PBEsol gives the (001) surface plane of orthorhombic titania in Pnma (13.5 Å thick layer) a valence band maximum below the vacuum level of 6.7 eV. When TiO2 (P42/mnm) is measured, the ionisation energy is 7.36 eV (single crystal, (001) face, photoelectron spectroscopy).
PET-OMat-S (machine-learned potential) gives the (110) surface plane of table salt (9.9 Å thick layer) a surface energy of 0.3 J m⁻². When NaCl (Fm-3m) is measured, the surface energy is 0.3 J/m² (in air, splitting).
PBEsol predicts that the (100) surface plane of monoclinic bismuth arsenide in C2/m (14.4 Å thick layer) has a mean distance to the closest neighbouring atom of 2.702 Å, a slab thickness between the outermost nuclei of 12.56 Å and a smallest interatomic separation of 2.606 Å.
MACE-MPA-0 (machine-learned potential) predicts that the (010) surface plane of monoclinic Ba2BiTaO6 (9.1 Å thick layer) has a surface energy of 0.8 J m⁻².
PBE predicts that monoclinic GaAlSb2 in Cm has a formation enthalpy of 0.0 eV per atom.
PBE gives the (001) surface plane of pseudobrookite iron(III) titanate (10.1 Å thick layer) (remark: not the ground state) an E_vac − EF of 5.0 eV.
r2SCAN gives the (100) surface of BaSrF4 in P4/nmm (6.3 Å film) an electron affinity of 0.5 eV.
HSE06 gives a two-dimensional crystal of InGaS2 (remark: doubtful) a valence band maximum below the vacuum level of 7.1 eV.
rev-vdW-DF2 gives trigonal Ge2Sc2Se5 in P-3m1 a mean atomic volume of 23 A^3/atom.
HSE06@PBE predicts that GeSiO4 in C2221 has a calculated largest Eg near the Fermi energy of 6.316 eV and a calculated energy gap between occupied and unoccupied states of 6.316 eV.
PET-OMat-S (machine-learned potential) gives the (111) surface plane of bcc tantalum metal (5.7 Å thick layer) a surface energy of 2.6 J m⁻². In experiments on Ta (bcc, Im-3m), the mean surface energy is 2.8 J/m².
r2SCAN predicts that a two-dimensional crystal of trigonal ferrous iodide in P-3m1 (3 ML) has a DOS near EF (about ±0.2 eV) of 0.979 states/eV per atom, a spin polarisation in the vicinity of the Fermi level of -100 % and a highest spin moment of any atom of 3.569 μB.
r2SCAN predicts that trigonal GaAlNAs in P3m1 has a mean atomic volume of 17 A^3/atom.
PBE gives tetragonal CoNiCu in I4mm a formation enthalpy of 0.1 eV per atom.
LDA predicts that Pt2Co2Ga3Al3 in Pm has a mean atomic volume of 14 A^3/atom.
LDA predicts that the (110) surface plane of tetragonal CsK3 in P4/mmm (7.6 Å thick layer) has an E_vac − EF of 1.1 eV.